[PBEsol] ordered Ga0.8Al0.2N in I-4, no. 82: harmonic mean of the directional hole effective masses = 0.432 m₀, G_Hill = 109.1 GPa, isotropic Young's modulus in the Voigt–Reuss–Hill (VRH) scheme = 275.1 GPa, C11 = 309.4 GPa, C12 = 116.0 GPa
[PBEsol] ordered LiScTe1.5Se0.5 in R3m, no. 160: harmonic mean of the directional hole effective masses = 1.057 m₀
[PBE] Zr2TiSnO8 in I-4m2 (remark: doubtful): harmonic mean of the directional hole effective masses = 3.029 m₀
[LDA] orthorhombic GeS (remark: doubtful): harmonic mean of the directional hole effective masses = 0.475 m₀ [experiment: hole mass 1.59 m_e (orthorhombic layered, along b, 77 K, ARPES)]
[PBE] InAlGa10P10As2 in P1, no. 1: harmonic mean of the directional hole effective masses = 0.217 m₀
[PBE+D3(BJ)] vacancy-ordered double perovskite Cs2TeBr6: harmonic mean of the directional hole effective masses = 1.612 m₀
[LDA] CdSiCl6 in R3, no. 146 (remark: doubtful): harmonic mean of the directional hole effective masses = 2.753 m₀
[PBEsol] GaLiSSe in Pmn2_1, no. 31: harmonic mean of the directional hole effective masses = 0.783 m₀